When LiAg₃I₄ in C2/m, no. 12 is calculated with MACE-MPA-0 (machine-learned potential) (remark: without LO-TO splitting), the highest phonon wavenumber at q = 0 (without LO–TO splitting) is 159 1/cm. When h-boron nitride in P6₃/mmc, no. 194 (ε = +2% along [11̄00], all other strain components zero) is calculated with rev-vdW-DF2 (remark: without LO-TO splitting), the highest phonon wavenumber at q = 0 (without LO–TO splitting) is 1305 1/cm. Measurements on unstrained BN (hexagonal, AA' stacking, P63/mmc) find a highest zone-centre phonon of 1366 cm⁻¹ (Raman spectroscopy). We ran rigid-ion Morse (force field) on SnZr₂O₆ in C2, no. 5 (remark: doubtful; without LO-TO splitting) and found that its highest phonon wavenumber at q = 0 (without LO–TO splitting) is 1003 1/cm. When Ru₂NiAl in Fm3̄m, no. 225 (under 6 GPa pressure) is calculated with SevenNet-l3i5 (machine-learned potential) (remark: without LO-TO splitting), the highest phonon wavenumber at q = 0 (without LO–TO splitting) is 303 1/cm. When CdHgS₂ in P3m1, no. 156 (under uniaxial strain of -2% in the [0001] direction) is calculated with PBEsol (remark: without LO-TO splitting), the highest phonon wavenumber at q = 0 (without LO–TO splitting) is 293 1/cm. When tetragonal zirconium(IV) oxide is calculated with vdW-DF (remark: without LO-TO splitting), the highest phonon wavenumber at q = 0 (without LO–TO splitting) is 616 1/cm. In experiments on ZrO2 (P42/nmc), the highest zone-centre phonon is 648 cm⁻¹ (tetragonal, powder, Raman spectroscopy). We ran PET-MAD-S 1.6 (machine-learned potential) on Al₅PAs₂Sb₂ in Cm, no. 8 (remark: without LO-TO splitting) and found that its highest phonon wavenumber at q = 0 (without LO–TO splitting) is 403 1/cm. When thorium oxide selenide in P4/nmm, no. 129 (at the lattice parameters of ThOTe) is calculated with PBEsol (remark: without LO-TO splitting), the highest phonon wavenumber at q = 0 (without LO–TO splitting) is 414 1/cm. When platinous sulfide in P4₂/mmc, no. 131 (under biaxial strain of -1% in the (001) plane) is calculated with PBEsol (remark: without LO-TO splitting), the highest phonon wavenumber at q = 0 (without LO–TO splitting) is 477 1/cm. When wurtzite SiGe in P6₃mc, no. 186 (ε = -4.5% along [112̄0], all other strain components zero) is calculated with PW91 (remark: without LO-TO splitting), the highest phonon wavenumber at q = 0 (without LO–TO splitting) is 420 1/cm. In the lab, Si0.5Ge0.5 (diamond-type random alloy, Fd-3m) shows a highest zone-centre phonon of 490 cm⁻¹ (film, 300 K, Raman scattering). When HfNiSi in F-43m (at 16 GPa) is calculated with PBE (remark: without LO-TO splitting), the highest phonon wavenumber at q = 0 (without LO–TO splitting) is 344 1/cm. We ran PET-MAD-S 1.6 (machine-learned potential) on LaIr3Si2 in P6/mmm (on the lattice of LaIr3Ge2) (remark: without LO-TO splitting) and found that its highest phonon wavenumber at q = 0 (without LO–TO splitting) is 328 1/cm. When PbSi₇C₈ in P3m1, no. 156 is calculated with SevenNet-0 (machine-learned potential) (remark: without LO-TO splitting), the highest phonon wavenumber at q = 0 (without LO–TO splitting) is 844 1/cm. When Ge₃SSe₂ in P3̄m1, no. 164 is calculated with PET-MAD-S 1.6 (machine-learned potential) (remark: without LO-TO splitting), the highest phonon wavenumber at q = 0 (without LO–TO splitting) is 211 1/cm. We ran PET-MAD-S 1.6 (machine-learned potential) on a 2D slab of indium trichloride (remark: without LO-TO splitting) and found that its highest phonon wavenumber at q = 0 (without LO–TO splitting) is 288 1/cm. When Ge₉Si in I4̄m2, no. 119 (+2.25% [100]/[001] shear strain) is calculated with GFN1-xTB (tight binding) (remark: without LO-TO splitting), the highest phonon wavenumber at q = 0 (without LO–TO splitting) is 316 1/cm. We ran rev-vdW-DF2 on cadmium monosulfide in P6₃/mmc, no. 194 (remark: without LO-TO splitting) and found that its highest phonon wavenumber at q = 0 (without LO–TO splitting) is 258 1/cm. Measurements on CdS (F-43m) find a highest zone-centre phonon of 246 cm⁻¹ (film, 4.1 nm, 100 K, in situ resonant Raman). When Ti2HF in P-4m2 is calculated with MACE-MPA-0 (machine-learned potential) (remark: doubtful: it relaxed to a cell whose proportions differ from the given one's by over 8%; without LO-TO splitting), the highest phonon wavenumber at q = 0 (without LO–TO splitting) is 1323 1/cm. When Ga2PAs in R3m (on the lattice of In2PAs) is calculated with LDA (remark: without LO-TO splitting), the highest phonon wavenumber at q = 0 (without LO–TO splitting) is 272 1/cm. When ZrIn₃N₄ in Pm3̄m, no. 221 is calculated with r2SCAN (remark: without LO-TO splitting), the highest phonon wavenumber at q = 0 (without LO–TO splitting) is 473 1/cm. When Al₄PSb₃ in Pmm2, no. 25 (under biaxial strain of +1% in the (001) plane) is calculated with PBEsol (remark: without LO-TO splitting), the highest phonon wavenumber at q = 0 (without LO–TO splitting) is 389 1/cm. We ran SevenNet-l3i5 (machine-learned potential) on Mg₇La in P4/mmm, no. 123 (under biaxial strain of +2% in the (001) plane) (remark: without LO-TO splitting) and found that its highest phonon wavenumber at q = 0 (without LO–TO splitting) is 207 1/cm. When NbTa₂O₆ in P3̄m1, no. 164 is calculated with MACE-MPA-0 (machine-learned potential) (remark: doubtful: it relaxed to a cell whose proportions differ from the given one's by over 8%; without LO-TO splitting), the highest phonon wavenumber at q = 0 (without LO–TO splitting) is 507 1/cm. We ran LDA on In₄SbP₃ in P4̄3m, no. 215 (remark: doubtful; without LO-TO splitting) and found that its highest phonon wavenumber at q = 0 (without LO–TO splitting) is 303 1/cm. We ran PET-OMat-S (machine-learned potential) on HfRh₃ in Pm3̄m, no. 221 (under 5 GPa pressure) (remark: without LO-TO splitting) and found that its highest phonon wavenumber at q = 0 (without LO–TO splitting) is 213 1/cm. When 4H-zinc monosulfide (input structure in space group P63mc) is calculated with PBE (remark: without LO-TO splitting), the highest phonon wavenumber at q = 0 (without LO–TO splitting) is 325 1/cm. As measured, ZnS (F-43m) has a highest zone-centre phonon of 276.9 cm⁻¹ (inelastic neutron scattering at room temperature). We ran PBEsol on caesium fluoride in Pm3̄m, no. 221 (at the lattice parameters of TlF) (remark: without LO-TO splitting) and found that its highest phonon wavenumber at q = 0 (without LO–TO splitting) is 187 1/cm. Measurements on CsF (Fm-3m) find a highest zone-centre phonon of 127 cm⁻¹ (film, far-infrared transmission). We ran MACE-MPA-0 (machine-learned potential) on In₂GaAlO₆ in P6̄m2, no. 187 (under biaxial strain of +1% in the (0001) plane) (remark: without LO-TO splitting) and found that its highest phonon wavenumber at q = 0 (without LO–TO splitting) is 692 1/cm. We ran PBE on Be₄Se₃S in P4̄3m, no. 215 (under biaxial strain of -1% in the (111) plane) (remark: without LO-TO splitting) and found that its highest phonon wavenumber at q = 0 (without LO–TO splitting) is 622 1/cm. We ran GFN1-xTB (tight binding) on Ga5PAs3Sb in Cm (remark: without LO-TO splitting) and found that its highest phonon wavenumber at q = 0 (without LO–TO splitting) is 299 1/cm. We ran r2SCAN on L10 PdZn (remark: without LO-TO splitting) and found that its highest phonon wavenumber at q = 0 (without LO–TO splitting) is 205 1/cm. We ran PBE on L21 Ni₂MnSn (remark: without LO-TO splitting) and found that its highest phonon wavenumber at q = 0 (without LO–TO splitting) is 208 1/cm.